Simulation summary

otherwise clean Si(001)-2×1 with one Ge atom occupying the closest equivalent top site that is not bonded to the site, reaction SiH2Cl* → SiH2* + Cl* (decomposition of an adsorbed fragment; the group's Cl moves to a surface Si atom that is three or more bonds from its site, and its Si atom bonds to a surface Si atom that is two bonds from its site) at the two atoms of one dimer (Si-SiH2Cl and Si-Cl), in-plane supercell area 2.36 nm² / r2SCAN+rVV10 (remark: not checked against measurements; the path was followed in a higher electronic state) / reaction energy -0.72 eV
amorphous InGaZnO4, O atom (neighbours Ga at 1.93 Å (which has 4 O), Zn at 2.01 Å (5 O), Zn at 2.06 Å (4 O), In at 2.23 Å (6 O); 3.59 Å from the defect) at an O vacancy (charge +2; the missing O was bonded to 1 In and 3 Zn; nearest metals Zn at 2.0 Å, In at 2.2 Å, Zn at 2.4 Å, Zn at 2.7 Å and Zn at 3.3 Å), 1 eV broadening, energy scale calibrated to ZnO's measured peak / r2SCAN with half a core hole (remark: not checked against measurements; a learned potential made the glass; includes a lasting rearrangement of the glass) / peak cross-section of the O K-edge absorption (1st of 4 peaks) 1.32 Mb / peak cross-section of the O K-edge absorption (2nd of 4 peaks) 0.89 Mb / peak cross-section of the O K-edge absorption (3rd of 4 peaks) 0.78 Mb / peak cross-section of the O K-edge absorption (4th of 4 peaks) 0.53 Mb
NiSi (nickel monosilicide) (Pnma), structure type: MnP / RPBE / volume 12.5 Å³/atom; vs lab value: volume 12.10 Å³/atom (diffraction)
β-Si3N4 (0001) surface with NH2 and NH densities of 6.0 and 6.0 nm⁻², respectively, reaction N-SiH(NMe2)2* + N2H4 → N-SiH(NMe2)(NHNH2)* + HNMe2 (co-reactant's ligand exchange; following N-H* + SiH(NMe2)3 → N-SiH(NMe2)2* + HNMe2; the grafted Si is bonded to one NH of the surface), in-plane supercell area 1.50 nm² / RPBE//r2SCAN+rVV10 (remark: r2SCAN+rVV10 missed its lab check on barriers; a higher saddle may lie on the way) / activation barrier (from the adsorbed state) 1.71 eV / transition-state energy (relative to the separated reactants) 1.76 eV / reverse barrier (from the adsorbed products) 1.63 eV / overall barrier (largest rise from any state to a later one, desorption included) 1.76 eV
the gas-phase reaction Ru2Cl4(CO)6 → 2 RuCl2(CO)3 / ωB97M-V//PBE0-D3(BJ) in PySCF (remark: not checked against measurements) / dissociation enthalpy at 298 K 223.5 kJ/mol
TiSi2 (Cmcm), free-standing 0.46 nm thick (110) film, 8 atomic layers, both faces Si-terminated and cut 0.40 Å above the next Si layer, 300 K, current along [1-10] / RPBE on rescaled r2SCAN geometries (remark: not checked against measurements) / ballistic conductance per width (Fermi level shifted by -0.2 eV) 1.92 G₀/nm / ballistic conductance per width (Fermi level shifted by -0.1 eV) 2.97 G₀/nm / ballistic conductance per width (Fermi level shifted by +0.1 eV) 3.94 G₀/nm / ballistic conductance per width (Fermi level shifted by +0.2 eV) 3.01 G₀/nm
isolated system of one neutral fluorine atom and one neutral iridium atom, lowest electronic state found, head-on collision, vs. center-of-mass energy / scalar-relativistic r2SCAN (remark: not checked against measurements) / distance of closest approach (at 1000 eV) 0.503 Å / distance of closest approach (at 3000 eV) 0.3432 Å
silanol-terminated (101) alpha-cristobalite SiO2 with 4.9 Q³ Si-OH sites per nm², ordered monolayer of the silanetriol C6H8O3Si (O-H* + R-Si(OH)3 → O-Si(OH)2R* + H2O, R = phenyl) / r2SCAN+rVV10 on rev-vdW-DF2 geometries (remark: not checked against measurements; the silanes aren't cross-linked; a small difference, which magnifies errors; at one density or more, includes a rearrangement of the surface) / reaction energy per added molecule (on going from 2.45 to 4.90 per nm², negative if favourable) -0.8 eV
zinc blende Ga0.75Sc0.25N with O on 12.5% of the anion sites and compensating vacancies on 4.17% of the cation sites, stress-free, one quasi-random Ga34Sc12N42O6 cell / r2SCAN+rVV10 / volume per cation site 24.01 Å³
superlattice of alternating rutile TiO2 and SiO2 layers in the (001) orientation, 5/1 cation-plane sequence, zero-stress C2/m structure, ideal rutile axis convention, a ≤ b / DFT (LDA) (remark: the same calculation in PBEsol on the r2SCAN+rVV10 structure missed its lab check) / optical permittivity along a 6.63 / optical permittivity along b 6.63 / optical permittivity along c 7.89
amorphous In3GaZn2O8 capped with amorphous Al2O3, O atom (bonded to 1 Zn at 1.93 Å and 2 In at 2.02 to 2.10 Å; 6.3 Å into the amorphous In3GaZn2O8 from the interface) in a stack / PBEsol ΔSCF on HSE06 geometries (remark: atoms' shifts narrowly missed their lab check; one small model of the interface) / core-level O 1s binding-energy shift (relative to the mean line inside the amorphous In3GaZn2O8) -0.40 eV / initial-state part of the O 1s shift (relative to the mean line inside the amorphous In3GaZn2O8) -0.38 eV / final-state (screening) part of the O 1s shift (relative to the mean line inside the amorphous In3GaZn2O8) -0.02 eV
SnO2:Ce (P42/mnm, 6.25% of the Sn sublattice, [Ce] = 1.7×10²¹ cm⁻³), neutral dopants on a regular lattice, r2SCAN cell of the dopant-free crystal, SOC off / DFT-r2SCAN (remark: not checked against measurements) / mean energy of the Ce f level in the conduction band (above the valence band edge) 2.83 eV / bottom of the Ce f level in the conduction band (above the valence band edge) 2.43 eV / top of the Ce f level in the conduction band (above the valence band edge) 3.41 eV / filling of the Ce f level in the conduction band 0.0 % / share on Ce of the Ce f level in the conduction band 93 %
one Mo atom on a free-standing 1H-MoSe2 sheet with an O impurity on one Se site of the upper surface, at its energetically most favourable site / r2SCAN+rVV10 / height above the sheet's mid-plane -1.51 Å / Bader charge of Mo 0.85 e / Hirshfeld moment of Mo 0.00 μB / net spin moment 0 μB / shortest Mo-Mo distance 2.16 Å / shortest Mo-Se distance 2.40 Å
0°-aligned WS2/WS2 bilayer with both layers on AbA sites, vertical pressure Pz = 0.5 GPa, site labels in bottom-up order, uppercase anions / rev-vdW-DF2 (remark: not checked against measurements; sensitive to the choice of valence shells) / energy (enthalpy) relative to AbA BcB stacking 84.25 meV per unit cell / interlayer spacing between the facing atomic planes 3.570 Å
CaSn3 (Pm-3m), after r2SCAN structural relaxation / DFT-HSE06 (remark: the lattice has imaginary phonons at 295 K in one or more functionals) / mean Fermi velocity 11.3 ×10⁵ m/s
aqueous equilibrium [CrO3Cl]⁻ + Cl⁻ + H⁺ ⇌ [CrO2Cl2(OH)]⁻ / r2SCAN-D4/SMD//B3LYP-D4 with no outer waters and a literature proton hydration energy (remark: not checked against measurements, and ωB97M-V/SMD's mean absolute error on binding constants is 8.1 log units) / log10 of the equilibrium constant at 25 °C -8.4